Computed values

- calcium sodium oxide CaNaO2 (space group P4/mmm): DFT-PBEsol mean atomic volume 13.3 Å³ per atom
- ruthenium cobalt nickel silicide Ru2CoNiSi8 (space group R3m), P = 12 GPa: DFT-PBE mean atomic volume 13.2 Å³ per atom
- iron gallium nitride Fe2GaN (space group P2_1), +1% biaxial strain parallel to (010): PET-OMat-S (machine-learned potential) mean atomic volume 11.2 Å³ per atom
- CdZnGa4O8 (space group F-43m): DFT-PBEsol mean atomic volume 10.9 Å³ per atom
- zirconium vanadium niobium nitride ZrV2Nb2N5 (space group Imm2): MACE-MPA-0 (machine-learned potential) mean atomic volume 10.4 Å³ per atom
- ordered In0.2Sc0.8N (space group R-3m): DFT-PBEsol mean atomic volume 11.4 Å³ per atom
- SnGe2Si7 (space group R3m), +2.25% biaxial strain in the (0001) plane: PET-MAD-S 1.6 (machine-learned potential) mean atomic volume 22.7 Å³ per atom
- barium iron hafnium oxide BaFe2HfO6 (space group P4/mmm): PET-OMat-S (machine-learned potential) mean atomic volume 12.0 Å³ per atom
- tin mercury selenide SnHgSe2 (space group R-3m): PET-MAD-S 1.6 (machine-learned potential) mean atomic volume 25.4 Å³ per atom
- copper aluminum tin oxide CuAlSn2O6 (space group R3): DFT-PBE mean atomic volume 11.3 Å³ per atom
- Ag-Cu-In compound Ag3Cu2In (space group P-6m2), -1.5% biaxial strain parallel to (0001): PET-OMat-S (machine-learned potential) mean atomic volume 16.7 Å³ per atom
- FeB-type hafnium monosilicide: SevenNet-l3i5 (machine-learned potential) mean atomic volume 17.2 Å³ per atom; vs experimental value: volume = 16.97 Å³/atom (diffraction)
- simple cubic arsenic: WC mean atomic volume 19.6 Å³ per atom; vs experimental value: As (R-3m): volume = 21.52 Å³/atom (299 K, diffraction)
- CeNiGa (space group P-62m): DFT (LDA) mean atomic volume 16.9 Å³ per atom
- lithium platinum oxide Li8PtO6 (space group R-3), P = 10 GPa: DFT-PBEsol mean atomic volume 7.7 Å³ per atom
- TiSiO4 (space group I41md): DFT-PBE mean atomic volume 9.3 Å³ per atom
- copper zinc oxide Cu5ZnO6 (space group P-3m1): DFT-PBEsol mean atomic volume 9.2 Å³ per atom
- titanium niobium nitride TiNbN2 (space group C2/m), uniaxial strain ε = +1.5% along [010]: DFT-PBEsol mean atomic volume 10.0 Å³ per atom
- Nb-W-Mo compound Nb2W2Mo (space group C2/m), -2% biaxial strain parallel to (001): PET-OMAD-S (machine-learned potential) mean atomic volume 16.0 Å³ per atom
- WC-type niobium nitride, -0.8% biaxial strain parallel to (10-10): DFT-PBE mean atomic volume 10.8 Å³ per atom; vs experimental value: unstrained NbN (P-6m2): volume = 10.44 Å³/atom (diffraction)
- calcium hafnium cadmium carbide Ca3Hf3Cd2C2 (space group P-4m2), +1.5% biaxial strain parallel to (001): DFT-r2SCAN mean atomic volume 21.6 Å³ per atom
- titanium dioxide (space group P3_221): DFT-PBEsol mean atomic volume 19.7 Å³ per atom; vs experimental value: TiO2 (P42/mnm): volume = 10.41 Å³/atom (diffraction)
- bismuth ruthenium iron oxide Bi2RuFeO6 (space group R3), -0.5% biaxial strain parallel to (0001): DFT-PBEsol mean atomic volume 12.1 Å³ per atom
- ordered PtGe0.5Si0.5 (space group Pmc2_1), -1.5% biaxial strain parallel to (001): DFT-r2SCAN mean atomic volume 15.6 Å³ per atom
- lead iron tantalate (space group P4/mmm): PET-OMat-S (machine-learned potential) mean atomic volume 13.2 Å³ per atom
- ordered CdSe0.2Te0.8 (space group I4/mmm), P = 4 GPa: DFT-r2SCAN mean atomic volume 25.6 Å³ per atom
- Al3Ga2P3Sb2 (space group R3m): DFT (LDA) mean atomic volume 23.0 Å³ per atom
- rock-salt rubidium chloride (space group Fm-3m): LAK mean atomic volume 35.3 Å³ per atom; vs experimental value: volume = 35.60 Å³/atom (diffraction)
- CdHgPCl (space group Pmm2), -2.4% biaxial strain in the (010) plane: PBE+D3(BJ) mean atomic volume 27.1 Å³ per atom
- Mn-Co-Ni compound MnCoNi2 (space group R3m): MEAM (force field) mean atomic volume 11.3 Å³ per atom
- silicon carbide (space group P-6m2): DFT (LDA) mean atomic volume 13.1 Å³ per atom; vs experimental value: SiC (R3m): volume = 10.36 Å³/atom (diffraction)
- ordered Sr0.5Ca0.5 (space group P4/mmm): DFT-PBEsol mean atomic volume 46.0 Å³ per atom